Compound; Space group; Case; Method; Result; expt.
Si₃CN₄; Pm; -; r²SCAN; "one-third of the trace of the high-frequency dielectric tensor 5.190; isotropically averaged refractive index n(λ → ∞) 2.278"; -
TiCo2Al2; I4/mmm; at 6 GPa; r2SCAN-L; magnetic moment per atom 0.5 μ_B/atom; -
CsSnO₆I; P312; -; PBEsol+D3; V/N 18 Å^3/atom; -
Ti₃Os; Immm; -; RPA@r2SCAN; E_f -0.4 eV per atom; -
Ru₃Si₂; P3̄m1; -; SCAN; E_f -0.4 eV per atom; -
SrCu₂O₃; Cmmm; pressurized to 10 GPa; GGA-PBEsol; "a-axis length 3.848 Å; b 11.32 Å; c-axis lattice parameter 3.256 Å; mass density 6.150 g/cm3; mean nearest-neighbour (NN) spacing 1.975 Å; maximum first-shell bond length around copper 1.925 Å"; SrCu2O3 (Cmmm): a = 3.93 Å (290 K, powder X-ray diffraction, on the paper's own axes)
V₃Co₄Zn; R3̄m; using the Ti₃Co₄Zn cell parameters; r2SCAN+rVV10; magnetic moment per atom 0.6 μ_B/atom; -
Nb₂CdCl₆; C2/m; -; HSE06+D3(BJ); V/N 21 Å^3/atom; -